r2SCAN meta-GGA run on K2SrZn2S4 (C2/m) finished: mean atomic volume = 25.6 A^3/atom
DFT (PBEsol) run on CoNiW2P4 (P-3m1) finished: c33 = 427.3 GPa, c44 = 172.9 GPa, polycrystalline Poisson's ratio ν (Hill average) = 0.259, vL (polycrystal) = 6.464 km s⁻¹, transverse elastic wave velocity in the polycrystal = 3.686 km s⁻¹, Debye temperature (elastic) = 518.5 K
mBJ run on SrCu2SiS4 (I-42m) finished: calculated lowest direct bandgap = 1.896 eV [measured: SrCu2SiS4 (P31): smallest direct gap 3.4 eV (powder, diffuse reflectance)]
HSE06 hybrid DFT run on AuGaS2 (I-42d) (remark: without LO-TO splitting) finished: highest phonon wavenumber at q = 0 (without LO–TO splitting) = 359 cm^-1